compound, symmetry, expt., functional, G [GPa], modulus of elasticity [GPa], Poisson's coefficient ν, density [g/cm3], bulk modulus B [GPa], elastic anisotropy (universal index)
Au4Ba3, Immm, -, DFT (r2SCAN), 15.8, 41.5, 0.32, 8.93, 37.5, 0.26
Al8CuIr2, Immm, -, DFT (r2SCAN), 66.2, 172, 0.30, 6.71, 139, 0.83
Al3La2Si4, Cmce, -, DFT (r2SCAN), 51.1, 126, 0.23, 4.39, 78.3, 0.22
Sb3AsS6, Pmc2_1, -, r2SCAN+rVV10, 16.5, 41.4, 0.25, 4.38, 24.1, 1.9
MgBaO2, P3_121, -, DFT (r2SCAN), 42.7, 110, 0.29, 4.74, 86.4, 0.04
SnMgSc2C, P4/mmm, -, DFT (r2SCAN), 83.7, 196, 0.17, 4.50, 98.0, 0.03
Sn5S6, C2/m, -, r2SCAN+rVV10, 20.9, 53.9, 0.29, 4.88, 40.7, 2.5
Ni2Zr2Sb, P4/mbm, -, DFT (r2SCAN), 59.7, 158, 0.32, 8.16, 145, 0.35
Al4CaTe7, Pmn2_1, -, r2SCAN+rVV10, 12.4, 30.5, 0.23, 4.19, 19.0, 0.69
La8GeAs3Se4, R-3m, -, r2SCAN+rVV10, 41.4, 104, 0.26, 6.17, 71.4, 1.3
VS, Cmcm, "VS (hexagonal, P63/mmc): density 4.89 g/cm³ (theoretical density)", DFT (r2SCAN), 66.2, 162, 0.22, 4.40, 95.8, 0.77
VBiO3, P2_1/c, VBiO3 (Pm-3m): bulk modulus 165 GPa (synchrotron powder XRD on decompression in a diamond anvil cell), r2SCAN+U, 71.9, 190, 0.32, 8.51, 179, 0.16
Rh3Sc2Ca, P4/mmm, -, DFT (r2SCAN), 49.8, 130, 0.31, 6.92, 114, 0.09
ZrGeTe3Se, Cmc2_1, -, r2SCAN+rVV10, 17.7, 43.4, 0.23, 5.94, 22.2, 2.1
antiperovskite TlY3C, Pm-3m, -, DFT (r2SCAN), 70.6, 165, 0.17, 6.78, 83.2, 0.02
Ca2Si5N8, P21, -, DFT (r2SCAN), 90.4, 225, 0.24, 3.14, 142, 0.57
GaIrRuSi, F-43m, -, DFT (r2SCAN), 93.3, 250, 0.34, 12.4, 262, 0.91
Ag2HgSiSeS3, Cm, -, DFT (r2SCAN), 15.7, 42.9, 0.37, 5.56, 52.9, 0.62
LaCu2Zn, R-3m, -, DFT (r2SCAN), 29.6, 78.6, 0.33, 7.13, 74.8, 0.40
Mg3Ag4Al, R-3m, -, DFT (r2SCAN), 35.5, 92.8, 0.31, 6.34, 80.2, 2.6
ordered SrGe0.25Si0.75, Pmm2, -, DFT (r2SCAN), 33.1, 80.0, 0.21, 3.77, 45.6, 0.23
Sr4RhPt, C2/c, -, DFT (r2SCAN), 13.3, 35.0, 0.31, 5.54, 30.8, 1.8
ordered Mg0.5Hg0.5Se, Pna2_1, -, r2SCAN+rVV10, 14.2, 39.0, 0.37, 5.79, 51.3, 0.26
C14H18, P2_1/c, -, r2SCAN+rVV10, 6.1, 15.6, 0.28, 1.21, 11.6, 3.7